Within HSE06, Sn(NH3)ICl [P1] is found to have a calculated least direct gap of 3.46 eV. Within HSE06, AgAu2NbTe4 [No. 111] is found to have a calculated least direct gap of 1.76 eV. Within HSE06, PtGe3O8 [No. 65] is found to have a calculated least direct gap of 3.29 eV, a calculated band gap with spin-orbit coupling of 3.28 eV, a density of 7.77 g/cm³ and an energy above competing phases of -2 meV/atom. Within HSE06, CuZn2GaTe4 [I-42m] is found to have a calculated least direct gap of 1.70 eV. gadolinium borate [No. 167] was studied in HSE06, where its calculated least direct gap equals 6.85 eV and its calculated band gap with spin-orbit coupling equals 6.51 eV. CsAg3Hg2SnAs4Se12 [No. 5] was studied in HSE06, where its calculated least direct gap equals 1.78 eV and its calculated band gap with spin-orbit coupling equals 1.74 eV. antimony sulfide [No. 166] was studied in HSE06, where its calculated least direct gap equals 0.78 eV. As measured, Sb2S3 (Pnma) has a smallest direct gap of 1.72 eV (single crystal, optical absorption). Within HSE06, Mo8BS16Br3 [No. 155] is found to have a calculated least direct gap of 2.12 eV. Within HSE06, RuOsAl4 [No. 22] is found to have a calculated least direct gap of 1.89 eV, a density of 8.07 g/cm³ and an energy above competing phases of 7 meV/atom. orthorhombic perovskite calcium titanium oxide was studied in r²SCANh, where its calculated least direct gap equals 3.68 eV and its density equals 4.08 g/cm³. Experiment gives it a smallest direct gap of 3.5 eV (orthorhombic perovskite, Gamma-Gamma, approximate) and a density of 4.03 g/cm³ (perovskite, 293 K). CuTaO3 [No. 167] was studied in r²SCANh, where its calculated least direct gap equals 1.76 eV, its calculated band gap with spin-orbit coupling equals 1.67 eV, its density equals 8.87 g/cm³ and its energy above competing phases equals 77 meV/atom. In experiments on it, the band gap is 2.23 eV (powder, diffuse reflectance). Within HSE06, zinc blende beryllium polonide is found to have a calculated least direct gap of 2.46 eV.